Compound  Space group  Case  Functional  Remark  Result  measured
RbAuSe  Cmcm  +1.5% (001) biaxial strain  DFT (PBEsol)  -  a 6.863 angstrom; b lattice parameter 8.484 angstrom; lattice constant c 6.704 angstrom; mass density 6.150 g/cc; mean nearest-neighbour (NN) spacing 2.776 angstrom; shortest bond length from Rb to its first coordination sphere 3.480 angstrom  RbAuSe (Cmcm): a = 6.782, b = 8.332, c = 6.744 Å (diffraction, on the paper's own axes)
In2GaAlO6  P-6m2  -  DFT (PBEsol)  -  me* 0.23 mₑ  -
Cu3TeS3Cl  R3m  +1% (11-20) biaxial strain  DFT-LDA  -  hole effective mass (harmonic mean over directions) 0.893 mₑ  -
Pb2BiNbO6  Pmm2  -  rVV10  -  me* 0.52 mₑ  -
Au2AgIn  Amm2  -  DFT (PBEsol)  -  N(E) within ~0.2 eV of EF 0.306 states/eV per atom  -
beta-titanium  -  -  DFT (PBEsol)  -  N(E) within ~0.2 eV of EF 2.154 states/eV per atom; mean magnitude of the group velocity on the Fermi surface 3.117 10⁵ m/s  -
Li2TaNbO6  C2/c  -  vdW-DF  doubtful  me* 3.16 mₑ  -
Ti4PtAl7  Pmmm  -  PET-OMat-S (machine-learned potential)  without LO-TO splitting  maximum zone-center phonon frequency (no LO-TO splitting) 351 cm⁻¹  -
In3Ga2AlP6  Cm  +2% uniaxial strain along [100]  PBEsol+D3(BJ)  -  hole effective mass (harmonic mean over directions) 0.184 mₑ  -
HfSi5N8  I-4  -  DFT (PBE)  doubtful: it includes the strain energy of another functional's geometry  formation energy -1.09 eV/atom  -
NaLi2H3  P-3m1  +2% strain along the [11-20] axis, no transverse cell relaxation  HSE06 hybrid DFT  -  theoretical band gap 4.76 eV  -
Heusler Ru2FeSi  -  -  r2SCAN meta-GGA  doubtful  N(E) within ~0.2 eV of EF 0.457 states/eV per atom  -
tantalum digermanide  I4/mmm  +2% [100] uniaxial strain  rev-vdW-DF2  without LO-TO splitting  maximum zone-center phonon frequency (no LO-TO splitting) 217 cm⁻¹  -
Al4NbRu5  P4/m  [110], [001] shear strain component = +4.5%  r2SCAN+SOC  -  N(E) within ~0.2 eV of EF 0.512 states/eV per atom  -
Ge5Si  P3m1  under 0.5 GPa pressure  GW (G₀W₀@PBE)  doubtful: the step to a band edge, which was taken from another method's bands, may not hold here  theoretical lowest direct bandgap 1.016 eV  -
HgIn  R-3m  -2.4% (0001) biaxial strain  PET-OMAD-S (machine-learned potential)  -  volume 24.1 Å^3/atom  unstrained HgIn (R-3m): volume 24.12 Å³/atom (diffraction)